DFT results

Calculations on SrHfS4 [#131] with r²SCAN+rVV10 yield a volume per atom of 21 Å^3/atom.

With r2SCAN meta-GGA, we obtain for ThCoAl2P [#107] a volume per atom of 17 Å^3/atom.

With r²SCAN+U, we obtain for CsCoF3 [R-3m] a volume per atom of 17 Å^3/atom. Experiment gives CsCoF3 (R-3m) a volume of 16.69 Å³/atom (diffraction).

With DFT (PBE), we obtain for Ca2Os9B6 [#191] a volume per atom of 14 Å^3/atom.

Calculations on Sc2O3 [P-3m1] with HSE06 hybrid DFT yield a volume per atom of 11 Å^3/atom. Measurements on Sc2O3 (Ia-3) find a volume of 11.92 Å³/atom (diffraction).

Calculations on BaWO4 (barium tungstate) [#121] with DFT (PBE) yield a volume per atom of 19 Å^3/atom.

With r2SCAN meta-GGA, we obtain for MoCrP2 [#194] a volume per atom of 14 Å^3/atom.

Calculations on YPt2Al3 [#191] with DFT (PBE) yield a volume per atom of 18 Å^3/atom.

With DFT (PBE), we obtain for AgBiMn2O6 [Imma] a volume per atom of 12 Å^3/atom.

Calculations on Li2TiS2 [#164] with r2SCAN meta-GGA yield a volume per atom of 16 Å^3/atom.

Calculations on CaAu2O4 [#88] with r²SCAN+rVV10 yield a volume per atom of 13 Å^3/atom. As measured, CaAu2O4 (I41/a) has a volume of 12.86 Å³/atom (diffraction).

With r2SCAN meta-GGA, we obtain for 1T-titanium ditelluride [#164] a volume per atom of 29 Å^3/atom. Measurements on it find a volume of 26.76 Å³/atom (diffraction).

Calculations on ZnFe3O2(PO4)2 [#11] with r²SCAN+U yield a volume per atom of 11 Å^3/atom.

Calculations on VBrCl2 [#12] with r²SCAN+U yield a volume per atom of 26 Å^3/atom.

With r2SCAN meta-GGA, we obtain for RbMn2AsPo [#129] a volume per atom of 29 Å^3/atom.

Calculations on CuAlTeS [#62] with DFT (PBE) yield a volume per atom of 26 Å^3/atom.